First-principles data

cubic Be4IrIn in F-43m, fixed Be4IrAl cell | HSE06 hybrid DFT | theoretical smallest valence-to-conduction band gap at the same k-point 1.547 eV
IrPTe in P213 | M11 | theoretical smallest valence-to-conduction band gap at the same k-point 6.764 eV
orthorhombic Pb4GeTe5 in Immm, fixed Pb4SnTe5 cell | HSE06 hybrid DFT | theoretical smallest valence-to-conduction band gap at the same k-point 1.025 eV
monoclinic AlB3N4 in Pm, -1.5% [001] uniaxial strain | GFN1-xTB (tight binding) | theoretical smallest valence-to-conduction band gap at the same k-point 1.119 eV
ceria (CeO2) in Fm-3m, -3% biaxial strain in the (110) plane | mTASK | theoretical smallest valence-to-conduction band gap at the same k-point 2.664 eV [measured: unstrained CeO2 (cubic fluorite, Fm-3m): smallest direct gap = 3.27 eV (powder, UV-vis absorption)]
tetragonal strontium aluminum niobate in I4/m | HSE06 hybrid DFT (remark: doubtful) | theoretical smallest valence-to-conduction band gap at the same k-point 4.609 eV | m_h* (harmonic average over directions) 1.105 m₀
rhombohedral KSbTe2 in R-3m | r2SCANh | theoretical smallest valence-to-conduction band gap at the same k-point 1.810 eV
orthorhombic ordered BeHg0.5Zn0.5Te2 in Pmm2 | r2SCAN+rVV10 | theoretical smallest valence-to-conduction band gap at the same k-point 1.726 eV